{"compound": "NbMoAg2Al4", "space_group": "No. 115", "method": "PBEsol", "remark": "without LO-TO splitting", "highest Γ-point phonon frequency [cm⁻¹]": 380}
{"compound": "CuAu-type copper indium disulfide", "system": "under biaxial strain of +1% in the (001) plane, other dimensions fixed", "measured": "unstrained CuInS2 (I-42d): highest zone-centre phonon 328 cm⁻¹ (infrared spectroscopy)", "method": "PET-MAD-S 1.6+D3(BJ) (machine-learned potential)", "remark": "without LO-TO splitting", "highest Γ-point phonon frequency [cm⁻¹]": 302}
{"compound": "LaPd2", "space_group": "No. 227", "method": "PBEsol", "remark": "without LO-TO splitting", "highest Γ-point phonon frequency [cm⁻¹]": 240}
{"compound": "Ag2RuBr6", "space_group": "No. 225", "system": "in the K2RuBr6 lattice", "method": "PBEsol", "remark": "without LO-TO splitting", "highest Γ-point phonon frequency [cm⁻¹]": 247}
{"compound": "HfRuRhGa", "space_group": "No. 216", "system": "+4.5% equibiaxial strain in (001)", "method": "N12", "remark": "without LO-TO splitting", "highest Γ-point phonon frequency [cm⁻¹]": 213}
{"compound": "Rb2MoO2S2", "space_group": "No. 15", "method": "SevenNet-l3i5 (machine-learned potential)", "remark": "without LO-TO splitting", "highest Γ-point phonon frequency [cm⁻¹]": 831}
{"compound": "AgTl2GaF6", "space_group": "No. 164", "method": "r2SCAN", "remark": "without LO-TO splitting", "highest Γ-point phonon frequency [cm⁻¹]": 506}
{"compound": "NbOClBr2", "space_group": "C2", "system": "-2.4% uniaxial strain along [100], other dimensions held", "method": "rVV10", "remark": "without LO-TO splitting", "highest Γ-point phonon frequency [cm⁻¹]": 595}
{"compound": "Cu2InAlSe4", "space_group": "No. 82", "system": "under biaxial strain of +1.5% in the (001) plane, other dimensions fixed", "method": "r2SCAN", "remark": "without LO-TO splitting", "highest Γ-point phonon frequency [cm⁻¹]": 331}
{"compound": "K4TlF5", "space_group": "I4", "method": "PBEsol", "remark": "without LO-TO splitting", "highest Γ-point phonon frequency [cm⁻¹]": 223}
{"compound": "α-elemental boron", "system": "-1.2% equibiaxial strain in (0001)", "method": "r2SCAN", "remark": "without LO-TO splitting", "highest Γ-point phonon frequency [cm⁻¹]": 1206}
{"compound": "Rb4AuI3", "space_group": "No. 65", "method": "PBEsol", "remark": "without LO-TO splitting", "highest Γ-point phonon frequency [cm⁻¹]": 89}
{"compound": "RbZnP", "space_group": "No. 194", "method": "PBEsol", "remark": "without LO-TO splitting", "highest Γ-point phonon frequency [cm⁻¹]": 320}
{"compound": "2H-SiC", "space_group": "P63mc", "measured": "SiC (3C (zinc blende), F-43m): highest zone-centre phonon 797.5 cm⁻¹ (292 K, FTIR reflectance)", "method": "PBEsol", "remark": "without LO-TO splitting", "highest Γ-point phonon frequency [cm⁻¹]": 826}
{"compound": "HgZn2In2O6", "space_group": "No. 160", "method": "MACE-MPA-0 (machine-learned potential)", "remark": "without LO-TO splitting", "highest Γ-point phonon frequency [cm⁻¹]": 619}
{"compound": "Al2SeSBr2", "space_group": "P-1", "method": "HSE06+D3", "remark": "without LO-TO splitting", "highest Γ-point phonon frequency [cm⁻¹]": 504}
{"compound": "CoNi2Ga3", "space_group": "P4/mmm", "method": "r2SCAN", "remark": "without LO-TO splitting", "highest Γ-point phonon frequency [cm⁻¹]": 239}
{"compound": "PdNiO2", "space_group": "R-3m", "system": "+1% biaxial strain in the (0001) plane", "method": "HSE06", "remark": "without LO-TO splitting", "highest Γ-point phonon frequency [cm⁻¹]": 643}
{"compound": "hcp Al", "space_group": "P63/mmc", "system": "-0.8% uniaxial strain along [0001]", "method": "PBEsol", "remark": "without LO-TO splitting", "highest Γ-point phonon frequency [cm⁻¹]": 329}
{"compound": "V2CdCl6", "space_group": "No. 12", "method": "rVV10", "remark": "not the ground state; without LO-TO splitting", "highest Γ-point phonon frequency [cm⁻¹]": 273}
{"compound": "La2SbTe", "space_group": "No. 166", "method": "SG4", "remark": "without LO-TO splitting", "highest Γ-point phonon frequency [cm⁻¹]": 155}
{"compound": "Al4PAs2Sb", "space_group": "No. 121", "system": "+2% [100] uniaxial strain", "method": "PBEsol", "remark": "without LO-TO splitting", "highest Γ-point phonon frequency [cm⁻¹]": 403}
{"compound": "YAlI4", "space_group": "No. 12", "method": "LDA", "remark": "without LO-TO splitting", "highest Γ-point phonon frequency [cm⁻¹]": 208}
{"compound": "beta-tellurium(VI) oxide", "method": "PBEsol", "remark": "without LO-TO splitting", "highest Γ-point phonon frequency [cm⁻¹]": 797}